When hexagonal VB₂ is calculated with r²SCAN+D3, the net magnetic moment is 0.00 μB per atom.
Experiment gives Sr2YNbO6 (P21/c) a band gap of 3.9 eV (powder, diffuse reflectance). When Sr2YNbO6 [P21/c] is calculated with PBE0, the calculated least direct gap is 5.73 eV.
We ran r²SCAN0 on sperrylite (PtAs₂) (single point on the r2SCAN geometry) and found that its calculated least direct gap is 2.06 eV.
Experiment gives KCl (Fm-3m) a volume of 31.08 Å³/atom (298 K, diffraction). We ran r²SCANh on rock-salt KCl [Fm-3m] and found that its volume is 31.1 Å³ per atom.
When Bi2Mo2O9 (P21/c) is measured, the volume is 14.81 Å³/atom (diffraction). We ran revPBE on the bismuth molybdenum oxide Bi₂Mo₂O₉ [No. 14] and found that its volume is 16.4 Å³ per atom.
In experiments on NdScO3 (Pnma), a = 5.777, b = 8.005, c = 5.577 Å (diffraction, on the paper's own axes). When perovskite NdScO₃ is calculated with revPBE, the lattice constant a is 5.866 Å, the lattice constant b is 8.144 Å and the lattice constant c is 5.638 Å.
When NaSi3BO8 (P-1) is measured, the bulk modulus is 68.7 GPa (triclinic feldspar, B ordered in T1o, high-pressure powder X-ray diffraction). When reedmergnerite (NaSi₃BO₈) is calculated with vdW-DF-cx, Reuss's bound, as under hydrostatic pressure, the bulk modulus is 65 GPa.
When h-YInO₃ is calculated with HSE, the electronic permittivity is 3.79.
We ran GGA-PBE on the potassium bismuth selenide KBiSe₂ [No. 166] and found that its formation energy is -0.80 eV per atom.
In the lab, CsB3O5 (P212121) shows an optical gap of 7.42 eV (absorption edge). We ran G0W0 from r²SCAN on CsB₃O₅ [No. 19] (single point on the r2SCAN geometry) and found that its calculated band gap is 8.85 eV.
We ran AM05 on 2-MnP₄ [No. 2] and found that its formation energy is -0.48 eV per atom.
We ran GGA-PBE on Ag2VI3O11 [Pbca] and found that its calculated least direct gap is 1.06 eV.
When ZnSb2O6 (P42/mnm) is measured, a = 4.67, c = 9.24 Å (ordoñezite). When ZnSb2O6 [P42/mnm] is calculated with PBE+D3, the lattice constant a is 4.713 Å and the lattice constant c is 9.387 Å.
Experimentally, Na2S (Fm-3m) has a C44 of 21.3 GPa (antifluorite). When antifluorite Na₂S is calculated with r²SCAN, the elastic constant C33 is 58.3 GPa, the elastic constant C44 is 21.0 GPa and the elastic constant C66 is 21.0 GPa.
As measured, KTaO3 (Pm-3m) has a highest zone-centre phonon of 838 cm⁻¹ (cubic perovskite, 232 K, infrared reflectance). We ran rev-vdW-DF2 on cubic perovskite KTaO₃ (remark: without LO-TO splitting) and found that its highest zone-center phonon frequency is 526 cm⁻¹.
When Rb₃Sb₂Br₉ [No. 164] is calculated with GGA-PBE, the formation energy is -1.15 eV per atom.
When Ba₃GeS₅ [No. 62] is calculated with r²SCAN, the cohesive energy is 4.61 eV per atom.
Measurements on Pb7Bi4Se13 (C2/m) find a volume of 28.80 Å³/atom (300 K, diffraction). We ran GGA-PBE on the lead bismuth selenide Pb₇Bi₄Se₁₃ [No. 12] and found that its volume is 30.4 Å³ per atom.
When RhPb (P6/mmm) is measured, a = 5.678, c = 4.428 Å (diffraction). We ran vdW-DF3-opt2 on CoSn-type RhPb and found that its lattice constant a is 5.710 Å and its lattice constant c is 4.482 Å.
In the lab, Y2Mo4O15 (P21/c) shows a volume of 15.79 Å³/atom (293 K, diffraction). We ran SCAN on the yttrium molybdenum oxide Y₂Mo₄O₁₅ [No. 14] and found that its volume is 15.8 Å³ per atom.
Experiment gives CaB6 (Pm-3m) a volume of 10.21 Å³/atom (diffraction). We ran GGA-PBEsol on CaB6 [Pm-3m] and found that its volume is 10.0 Å³ per atom.
Experimentally, CsPbBr3 (Pnma) has a = 5.874 Å (perovskite, on the paper's own axes). We ran rVV10 on orthorhombic CsPbBr₃ (remark: it relaxed far from the starting structure) and found that its lattice constant a is 8.614 Å, its lattice constant b is 11.844 Å and its lattice constant c is 7.803 Å.
When Pd2Ga (Pnma) is measured, the formation enthalpy is -193 kJ/mol (give or take 0.021, by high-temperature direct synthesis calorimetry). When intermetallic Pd₂Ga [No. 62] is calculated with PBE+D3, the formation energy is -0.66 eV per atom.
We ran DFT-LDA on K2ReH9 [P-62m] and found that its formation energy is -0.42 eV per atom.
When AgInSe2 (I-42d) is measured, the band gap is 1.2 eV (chalcopyrite, 298 K). We ran GLLB-SC on tetragonal AgInSe₂ (geometry: r2SCAN-rVV10) and found that its calculated least direct gap is 0.64 eV.
In the lab, Ba4Ag3Ge20 (Pm-3n) shows a = 10.847 Å (clathrate type I, 298 K). We ran revPBE+D3 on the barium silver germanide Ba₄Ag₃Ge₂₀ [No. 223] and found that its lattice constant a is 10.827 Å.
When orthorhombic CuGeO₃ is calculated with r²SCAN+rVV10, the cohesive energy is 4.75 eV per atom.
When defect chalcopyrite ZnGa₂Se₄ is calculated with AM05, the formation energy is -0.63 eV per atom.
Experimentally, Si3N4 (P63/m) has a volume of 10.39 Å³/atom (150 K, diffraction). We ran r²SCAN-L on gamma-Si₃N₄ and found that its volume is 8.3 Å³ per atom.
In experiments on KZnF3 (Pm-3m), the shear modulus is 39.2 GPa (perovskite, 295 K, Hill average of measured single-crystal constants, ultrasonic pulse), the Poisson's ratio is 0.289 (perovskite, 295 K, Hill average of measured single-crystal constants, ultrasonic pulse), the C11 is 134.5 GPa and the C12 is 52.7 GPa. We ran LAK on perovskite KZnF₃ [No. 221] and found that its isotropic shear modulus is 40.1 GPa, its isotropic Young's modulus is 105 GPa, its isotropic Poisson's ratio is 0.302, its elastic constant C11 is 152 GPa, its elastic constant C12 is 55.7 GPa and its elastic constant C13 is 55.7 GPa.
Experiment gives CdCr2S4 (Fd-3m) an ordered moment of 3 μB (normal cubic spinel, single crystal, for Cr, 2 K, SQUID magnetometry). When spinel CdCr2S4 [Fd-3m] is calculated with GGA-PBEsol, the spin moment of Cr is 2.66 μB.
Experimentally, Sm (R-3m) has a volume of 33.12 Å³/atom (diffraction). When alpha-Sm is calculated with optB88-vdW, the volume is 32.8 Å³ per atom.